Computed values

| Compound | Symmetry | Method | Computed direct gap E$_{g}$,dir [eV] | measured |
|---|---|---|---|---|
| SiO$_{2}$ | P6$_{3}$22 | QSGW | 10.34 | SiO2 (P42/mnm): optical gap = 8.75 eV (single crystal, 290 K, optical absorption threshold) |